- hexagonal CdS (cadmium(II) sulfide) in P63mc: DFT (LDA) volume 24.1 Å^3/atom [experiment: CdS (F-43m): volume 24.81 Å³/atom (diffraction)]
- hexagonal ScCo6Ge6 in P6/mmm: DFT-PBEsol density of states within about 0.4 eV of the Fermi energy 0.745 states/eV per atom
- orthorhombic WVSi2 in Pmm2: DFT-PBE theoretical band-gap energy 0.00 eV
- tetragonal ordered ZnS0.6Se0.4 in I-4m2: PET-OMat-S (machine-learned potential) volume 21.5 Å^3/atom
- monoclinic KSbSe2 in P2/c, -4.5% biaxial strain in the (100) plane: PET-MAD-S 1.6 (machine-learned potential) E_strained − E_unstrained 11.73 meV atom⁻¹, direction-averaged in-plane stress σip (positive for tension) -1.371 GPa
- In2Ga3AlP6 in P3m1, on the lattice of In2Ga3AlAs6: DFT-r2SCAN theoretical direct gap Eg,dir 0.763 eV
- rock-salt strontium sulphide, +3% uniaxial strain along [001]: PBEsol+D3(BJ) volume 26.2 Å^3/atom [experiment: unstrained SrS (Fm-3m): volume 27.27 Å³/atom (diffraction)]
- InGaS2, sheet: optB86b-vdW directionally averaged hole effective mass (harmonic mean) 3.925 m_e